Simulation summary

With SCAN+rVV10, we obtain for C4H6N4O4 (R-3) (at 4 GPa) a cell volume per atom of 7.7 Å³ per atom. In experiments on C4H6N4O4 (R-3) at ambient pressure, the volume is 9.41 Å³/atom (293 K, diffraction).
With r²SCAN, we obtain for orthorhombic InY<sub>3</sub>S<sub>6</sub> (No. 36) (-2.25% uniaxial strain along [100], other dimensions held) (remark: doubtful) a hole effective mass m<sub>h</sub>* harmonically averaged over directions of 0.630 mₑ.
With r2SCAN+D3(BJ), we obtain for monoclinic CHN<sub>5</sub>O<sub>3</sub> (No. 9) (-2.4% uniaxial strain along [001], other dimensions held) a theoretical electronic band gap of 3.44 eV.
With PBEsol, we obtain for tetragonal Zn<sub>2</sub>Cd<sub>3</sub>S<sub>3</sub>Te<sub>2</sub> (No. 119) a wavenumber of the lowest-lying optical phonon at the Brillouin zone centre (negative if imaginary) of 32.21 cm⁻¹.